EuFe2As2 (I4/mmm): calculated and measured properties

Lattice constant c. In the lab it is 12.136 Å (295 K, powder X-ray diffraction), 12.114 Å (ThCr2Si2-type tetragonal, single crystal, powder x-ray diffraction) and 12.104 Å (single crystal, 295 K, single-crystal X-ray diffraction). Calculations give 10.73 Å with DFT-PBE and 10.36 Å with DFT-PBEsol.

Bulk modulus. In the lab it is 39.3 GPa (tetragonal, powder, 300 K, high-pressure XRD). Calculations give 61.9 GPa with DFT (r2SCAN).

Lattice constant a. In the lab it is 3.898 Å (tetragonal ThCr2Si2-type, 300 K, X-ray diffraction), 3.907 Å (ThCr2Si2-type tetragonal, single crystal, powder x-ray diffraction) and 3.916 Å (single crystal, 295 K, single-crystal X-ray diffraction). Calculations give 3.931 Å with DFT-PBEsol and 3.978 Å with DFT-PBE.

Highest zone-center phonon (calculated without LO-TO splitting). In the lab it is 263.4 cm⁻¹ (infrared reflectivity). Calculations give 275 cm⁻¹ with DFT (r2SCAN).